Rb3Mo15Se17 (P63/m): calculated and measured properties

Volume: calculated: r²SCAN 24.22 Å³/atom | experiment: 23.38 Å³/atom (diffraction)